{"formula": "Cd4Zn3S6Se", "sg": "R3m, no. 160", "case": "at 4 GPa", "xc": "hybrid DFT (HSE06)", "calculated smallest direct gap [eV]": 1.846}
{"formula": "MgCdSi2As4", "sg": "I-4, no. 82", "case": "-2.4% strain applied along the [110] axis", "xc": "DFT (PBEsol)", "remark": "doubtful", "average high-frequency dielectric constant": 11.78, "n_avg (long-wavelength limit, mean over directions)": 3.432}
{"formula": "Ta2Se", "sg": "P4/nmm, no. 129", "case": "-1.6% strain applied along the [110] axis", "xc": "MN15-L", "calculated Eg [eV]": 0.00, "measured": "unstrained Ta2Se (P4/nmm): band gap = 0 eV (a metal, no gap)"}
{"formula": "TaNi6Cd", "sg": "P4/mmm", "case": "on the lattice of TaNi6In", "xc": "DFT (PBEsol)", "remark": "without LO-TO splitting", "highest phonon wavenumber at q = 0 (without LO–TO splitting) [cm^-1]": 257}
{"formula": "chalcopyrite BeGeAs2", "xc": "DFT (PBEsol)", "V/N [Å³/atom]": 19.6}
{"formula": "Na2HfTeO6", "sg": "R-3", "xc": "CAM-B3LYP+SOC", "calculated Eg [eV]": 8.27}
{"formula": "Ga2AlBP4", "sg": "Amm2", "case": "-3% uniaxial strain along [010]", "xc": "DFT (PBEsol)", "min. optical phonon freq. at Γ (imag. as negative) [cm^-1]": 77.34}
{"formula": "SC16 GaAs", "case": "+2% strain applied along the [001] axis", "xc": "DFT (r2SCAN)", "E_strained − E_unstrained [meV/atom]": 3.039, "longitudinal stress in uniaxial tension (+) or compression (−) [GPa]": 2.361}
{"formula": "V6WO12", "sg": "R-3", "case": "on the lattice of In6WO12", "xc": "DFT (PBEsol)", "remark": "doubtful: this method may have relaxed the cell to another structure than the given one", "density of electronic states g(E) within roughly 0.4 eV on either side of the Fermi level [states/eV per atom]": 0.654, "near-EF spin polarization [%]": 96.68}
{"formula": "Lu3Y2GaN6", "sg": "P-6m2", "xc": "DSH", "calculated Eg [eV]": 2.59}
{"formula": "Zr2InC", "sg": "R3m, no. 160", "xc": "DFT (r2SCAN)", "V/N [Å³/atom]": 18.4}
{"formula": "LaPd2In", "sg": "R-3m, no. 166", "xc": "DFT (PBEsol)", "min. optical phonon freq. at Γ (imag. as negative) [cm^-1]": 73.89}